Computed values

Compound; Space group; System; Functional; Remark; Result; lab value
rock-salt BaSe; Fm-3m; after r2SCAN+rVV10 structural relaxation; DFT-PBEsol; on the structure from r²SCAN+rVV10, of the electrons alone, at long wavelengths; "refraction index 2.33; birefringence Δn 0.000"; refractive index 2.268 (B1, at 589 nm)
RhHo; Pm-3m; -; r2SCAN+rVV10; -; a-axis length 3.364 angstrom; a = 3.377 Å (CsCl type, 298 K)
NiSO4·H2O; C2/c; -; DFT-r2SCAN; -; "C33 100 GPa; C44 37.3 GPa; C66 27.2 GPa"; -
KAg2SbS3; P-1; -; optB86b-vdW; -; theoretical energy band gap 1.55 eV; -
chalcopyrite ZnGeP2; I-42d; -; DFT-PBE; -; average volume per atom 20.5 Å³/atom; volume 20.05 Å³/atom (diffraction)
chalcopyrite GaCuS2; I-42d; -; BLYP; -; NAC-corrected ω_max at Γ 340 cm-1; -
orthorhombic W3Al2O12; -; -; PBEsol, harmonic, on the crystal relaxed again in that; -; NAC-corrected ω_max at Γ 1040 cm-1; -
Mn2SiO4 olivine; -; -; DFT-HSE06; in its own antiferromagnetic order; magnetization M 0.00 μB/atom; -
CuHgSe2O6; P2_1/c; -; B3LYP; it relaxed far from the starting structure; theoretical smallest direct gap 3.86 eV; -
MoNa3O4Cl; P4/nmm; -; r2SCAN0; -; ΔH_f -2.17 eV/atom; -
CdP4; P21/c; -; LAK; -; "a-axis length 5.391 angstrom; cell parameter along the b axis 5.240 angstrom; c-axis lattice parameter 7.738 angstrom; unit-cell angle β 99.26 °"; a = 5.27, b = 5.19, c = 7.66 Å (X-ray diffraction, on the paper's own axes)
B2 IrY; Pm-3m; -; BLYP; -; magnetization M 0.00 μB/atom; -
GdFeO3; Pnma; -; DFT-PBEsol; -; total (electronic + ionic) dielectric constant 61.3; -
Rb4Ge(P2Se6)2; Pca21; -; RPBE; it relaxed far from the starting structure; average volume per atom 39.1 Å³/atom; volume 30.18 Å³/atom (293 K, diffraction)
marcasite FeTe2; Pnnm; -; revPBE; -; average volume per atom 21.7 Å³/atom; volume 21.44 Å³/atom (diffraction)
fcc Ir; Fm-3m; -; r2SCAN+D4; -; "C33 650 GPa; C44 285 GPa; C66 285 GPa"; C44 256 GPa (single crystal, 300 K)
Li2In2SiSe6; Cc; -; DFT-r2SCAN; -; average volume per atom 25.8 Å³/atom; volume 25.07 Å³/atom (296 K, diffraction)
PtGd; Pnma; -; AM05; -; ΔH_f -1.15 eV/atom; formation enthalpy -218.6 kJ/mol (powder, direct synthesis calorimetry)
IrGe; Pnma; -; BLYP; -; average volume per atom 17.2 Å³/atom; volume 15.37 Å³/atom (diffraction)
CdGeP2 chalcopyrite; -; -; optB88-vdW; -; ΔH_f -0.11 eV/atom; formation enthalpy -0.252 eV/atom
cubic CsPbCl3; Pm-3m; -; r2SCANh; -; average volume per atom 36.5 Å³/atom; volume 35.22 Å³/atom (diffraction)
cubic BaF2; Fm-3m; -; DFT (LDA); -; a-axis length 6.045 angstrom; a = 6.196 Å (fluorite, 298 K)
CrAs; Pnma; -; DFT (LDA); -; "C33 305 GPa; C44 82.0 GPa; C66 166 GPa"; -
Ba(IO3)2·H2O; C2/c; -; BLYP; -; ΔH_f -0.99 eV/atom; formation enthalpy -1322 kJ/mol for BaH2I2O7 (compiled standard thermodynamic table)
perovskite MnEuO3; -; -; LAK; -; magnetization M 2.00 μB/atom; -
Hf5Sn3; P63/mcm; -; BEEF-vdW; -; average volume per atom 22.1 Å³/atom; volume 22.19 Å³/atom (diffraction)
CdGdCsSe3; Cmcm; -; vdW-DF-cx; -; "a-axis length 4.263 angstrom; cell parameter along the b axis 15.757 angstrom; c-axis lattice parameter 11.069 angstrom"; a = 4.278, b = 15.832, c = 11.155 Å (153 K, diffraction, on the paper's own axes)
NiCeC2; Amm2; -; DFT-PBEsol; -; magnetization M 0.00 μB/atom; -
NiO; Fm-3m; lattice parameters and atomic positions from r2SCAN+U; DFT-HSE06; on the structure from r²SCAN+U; clamped-ion dielectric permittivity ε(∞) 5.11; electronic permittivity 5.7 (experimental column of Table I)
rutile-type ZnF2; -; -; HSE06+D3; -; average volume per atom 11.6 Å³/atom; volume 11.56 Å³/atom (diffraction)
CrPbO4; P2_1/c; -; optB88-vdW; -; "C33 79.9 GPa; C44 25.5 GPa; C66 17.2 GPa"; -
Pd2EuSi2; I4/mmm; -; HSEsol; in its own antiferromagnetic order; magnetization M 0.00 μB/atom; -